Calculated properties

A Sn_Au^× center in epsilon-AuSn2 (24-site supercell, μ_Sn at the Sn-rich limit) was studied in PW91 (remark: doubtful: it includes the strain energy of another functional's geometry), where its formation enthalpy equals 1.26 eV.
Within RPBE, a sheet of WMoO6 (Pmc21) (2 layers) is found to have a calculated bandgap of 0.73 eV.
Within r²SCAN+rVV10, an ultrathin sheet of Nb4S2Te5Se (remark: doubtful: it includes the strain energy of another functional's geometry) is found to have an alloy formation energy referenced to the corresponding Nb2SSe3 and Nb2STe3 sheets of -3.886 meV per atom.
Within PBEsol, a neutral Ga vacancy in ScGaAlN3 (P3m1) (24-atom cell) (remark: doubtful: the moment doesn't fit the electron count, so bands are partly filled on this k-mesh) is found to have a calculated widest gap in the density of states around E_F of 1.309 eV and a calculated occupied-unoccupied gap of 0.000 eV.
An O_i^× center in trigonal elemental selenium (#154) (27-atom supercell, referenced to the pure elements) was studied in SevenNet-l3i5+D3(BJ) (machine-learned potential), where its formation enthalpy equals -0.38 eV.
Within rSCAN, an ultrathin sheet of LiCuBr2 (#115) (2L) is found to have an electron affinity (EA) of 3.15 eV.
ScInGa2Al4O12 (#1) was studied in MACE-MPA-0 (machine-learned potential), where its ΔH_f equals -2.73 eV per atom.
the Hf3Co2Ge3(001) surface (#63) (film thickness 13.2 Å) was studied in PBE, where its calculated bandgap equals 0.00 eV.
Within PBE+D3(BJ), Al6As2PSb3 (#157) is found to have a ΔH_f of -0.23 eV per atom.
As measured, bulk CaSi2 (3-layer polytype, R-3m) has a band gap of 0 eV (metallic, no gap). Within LDA, the tr3-calcium disilicide(10-11) surface (film thickness 9.7 Å) is found to have a calculated bandgap of 0.00 eV.
Within PET-OMat-S (machine-learned potential), Pt2GeSi (#11) is found to have a volume of 16.1 Å^3/atom.
Within PBEsol, a V_Sr^× center in Sr2ZrTiO6 (#87) (simulation box of 40 atoms) is found to have an average nearest-neighbor outward relaxation at the defect site of 0.119 Å and a maximum host-atom displacement Δr_max of 0.241 Å.
InGa2P3 (#44) was studied in HSE06@PBE, where its calculated E_g^dir equals 2.108 eV.
Within SCAN, the Ga3Al2As5(100) surface (#44) (film thickness 4.1 Å) is found to have an electron affinity (EA) of 3.67 eV.
Within r2SCAN, a slab cut parallel to the (100) plane of hafnium(IV) oxide (thickness of about 12 Å, with substitution of the outermost O by Se) is found to have a calculated bandgap of 0.62 eV.
A V_Ga^× center (site 2 of 2) in Sc3InGa2N6 (#8) (24-atom supercell, referenced to the pure elements) was studied in MACE-MPA-0 (machine-learned potential), where its formation enthalpy equals 3.58 eV.
An In_Zn center in Mg5Zn2O7 (#12) (1 in every 6 substituted) was studied in r2SCAN, where its calculated widest gap in the density of states around E_F equals 3.281 eV and its calculated occupied-unoccupied gap equals 0.000 eV.
Within PBEsol, CdHgZn2Se2Te2 (#6) is found to have an a-axis lattice constant of 7.434 Å, a b-axis length of 4.308 Å, a lattice parameter c of 7.448 Å and a β (conventional cell) of 109.5 degrees.
HfZrTi2VN5 (Imm2) was studied in vdW-DF-cx (remark: doubtful: it includes the strain energy of another functional's geometry), where its ΔH_f equals -1.78 eV per atom.
Within r2SCAN, a Mn_Sn center in NbSnS2 (#194) (1 in every 8 substituted) is found to have a DOS within ~0.4 eV of E_F of 0.331 states/eV per atom, a spin polarization ratio near the Fermi energy of 4.04 %, a net spin magnetization integrated over the cell of 4.41 μ_B and a maximum spin magnetic moment on a single atom of 4.372 μ_B.
Within rVV10, a neutral W-on-S antisite in NbWSSe3 (Pmm2) (24-atom cell) (remark: doubtful: the cells may differ in a second way, such as a distortion that only some of them made, so their differences needn't come from the stated change) is found to have a DOS within ~0.4 eV of E_F of 0.403 states/eV per atom.
In experiments on Au (fcc, Fm-3m), the mean surface energy is 1.4 J/m² (solid surface tension). Within optB88-vdW, the (110) surface of Au (Im-3m) (4.6 Å film) is found to have a surface energy per unit area of 1.30 J/m².
the Ti2Sn(11-20) surface (#194) (film thickness 4.7 Å) was studied in PBE, where its calculated bandgap equals 0.00 eV.
the InCu2Sb(11-20) surface (#187) (film thickness 10.5 Å) was studied in PET-OMat-S (machine-learned potential), where its surface energy per unit area equals 0.77 J/m².